ZrSe2 (zirconium selenide) (space group R-3m), atomically thin sheet, 1-layer by N12-SX → electron affinity χ 4.79 eV [experiment: ZrSe2 (P-3m1): electron affinity = 5.02 eV ((001) face, photoemission threshold minus known band gap)]
Pt3Se4Te2 (space group Cm), atomically thin sheet, 2 layers thick by HISS+SOC (remark: doubtful: this k-mesh is coarse for a metal) → electron affinity χ 3.99 eV
rhombohedral BaTiO3, copper-on-titanium substitution, substituted fraction x = 1/9 by r2SCAN50 → net spin magnetic moment per cell 3 μ_B
Ba2AuP (space group R3m), (11-20) surface, 4.6 Å film by PBEsol → surface energy γ 0.53 J/m²
HfZrAuAg intermetallic (space group P4mm) by PBEsol → bulk modulus K 139 GPa
ordered LaCuGe0.5Sn0.5 (space group P-6m2), antimony-on-germanium substitution, substituted fraction x = 1/4 by vdW-DF-cx → density of states N(E) averaged over approximately E_F ± 0.4 eV 0.603 states/eV per atom
Fe4Co intermetallic (space group Fmmm), (010) surface plane, thickness t = 7.9 Å by r²SCAN → maximum local spin moment 3.027 μ_B
HfCoNiSi3 (space group R3m), Pt substituting for Ni, 1 in 4 by AM05 (remark: doubtful: the average over energy may be far from the value at the Fermi level itself, and can even change the other way) → density of states N(E) averaged over approximately E_F ± 0.4 eV 0.405 states/eV per atom
KTcO3 (potassium technetium oxide) (space group P2_1/m), (001) surface plane, thickness t = 19.6 Å by r²SCAN → ionization potential 3.76 eV
HgZn2Te3 (mercury zinc telluride) (space group Imm2), (010) surface plane, thickness t = 19.7 Å by PBEsol → electron affinity χ 4.11 eV
AgCoF4 (silver cobalt fluoride) (space group Cmmm), zinc-on-cobalt substitution, substituted fraction x = 1/4 by r²SCAN (remark: not the ground state) → lattice constant a 7.138 angstrom, lattice constant b 7.332 angstrom, c-axis lattice parameter 3.128 angstrom, average distance from the dopant site to its 6 nearest neighbors 2.050 angstrom, per-atom volume change ΔV/V_0 -0.680 %
Ca2InBi5 intermetallic (space group I4/mmm), neutral calcium antisite on the indium site, supercell of 32 atoms by r²SCAN → density of states N(E) averaged over approximately E_F ± 0.4 eV 0.484 states/eV per atom
CuGeP2(110) surface (space group I-42d), thickness t = 7.5 Å by r²SCAN → surface energy γ 0.88 J/m²
ordered Sr1.5Ca0.5AuP (space group Cm) by PET-OMat-S (machine-learned potential) → transverse acoustic velocity v_T in polycrystalline form 1.762 km s⁻¹, θ_D from elastic constants 186.0 K
CaMgYZn intermetallic (space group P4mm), (110) surface plane, thickness t = 7.6 Å by r2SCAN+SOC → density of states N(E) averaged over approximately E_F ± 0.2 eV 0.876 states/eV per atom
Zr8In2C3N3 (space group P-3m1), lead-on-zirconium substitution (next to 6 C), substituted fraction x = 1/24 by LDA (remark: doubtful: it includes the strain energy of another functional's geometry) → energy of substitution 7.79 eV
NbSn2 intermetallic (space group I4/mcm), (101) surface plane, thickness t = 8.6 Å by HSEsol → work function 4.42 eV
Cs2Ga2As2O (space group C2/m) by PBEsol (remark: without LO-TO splitting) → highest optical phonon frequency at Γ 617 cm^-1
Cu3NiSe4 (copper nickel selenide) (space group P-43m) by revTPSS (remark: doubtful: it includes the strain energy of another functional's geometry) → enthalpy of formation -0.04 eV atom⁻¹
Ti8Ta intermetallic (space group I4/mmm), (110) surface plane, thickness t = 12.2 Å by HSEsol (remark: doubtful: it includes the strain energy of another functional's geometry) → surface energy γ 1.94 J/m²
Ni2Al5 intermetallic, (001)-oriented film, thickness ~10 Å, In replacing the outermost Al atoms by r²SCAN (remark: doubtful) → density of states N(E) averaged over approximately E_F ± 0.2 eV 0.351 states/eV per atom
FeCo6Pd2 (space group C2/m) by MACE-MPA-0 (machine-learned potential) → bulk modulus K 174 GPa
ScVO4 (scandium vanadium oxide) (space group C2/c), titanium-on-scandium substitution, substituted fraction x = 1/4 by r²SCAN → net spin magnetic moment per cell 0.998 μ_B, maximum local spin moment 0.925 μ_B
Hf4NiSi (hafnium nickel silicide) (space group P4/mcc), neutral hafnium vacancy defect, supercell of 24 atoms by v2-sregTM → density of states N(E) averaged over approximately E_F ± 0.4 eV 0.939 states/eV per atom
ordered W0.25Mo0.75S1.5Se0.5 (space group Imm2), neutral sulfur vacancy defect (site 2 of 3), supercell of 24 atoms by HISS → calculated widest gap in the density of states around E_F 0.902 eV, calculated occupied-unoccupied gap 0.902 eV
Hf4PtAu7Al4 intermetallic (space group F-43m), large pair separation by r²SCAN → lattice constant a 13.11 angstrom, shortest Pt–Pt distance 5.676 angstrom
Cd4MgZnS6 (cadmium magnesium zinc sulfide) (space group P1) by TM → directionally averaged hole effective mass (harmonic mean) 0.400 m_0
Cs2Li2TiSe4 (space group C222) by MACE-MPA-0 (machine-learned potential) → bulk modulus K 17 GPa
AgP2F12 (space group P-1) by r²SCAN (remark: doubtful: the average over energy may be far from the value at the Fermi level itself, and can even change the other way) → density of states N(E) averaged over approximately E_F ± 0.4 eV 0.197 states/eV per atom
B4PAs2Sb (space group R3m), Si substituting for B (next to 4 As), 1 in 16 by MACE-MPA-0 (machine-learned potential) → energy of substitution 0.71 eV
Ni3In2Se2 (nickel indium selenide) (space group R-3m) by r2SCAN+SOC → density of states N(E) averaged over approximately E_F ± 0.4 eV 0.473 states/eV per atom
Na3Ba3PBi2(10-10) surface (space group P-62m), thickness t = 21.7 Å by HISS → ionization potential 3.22 eV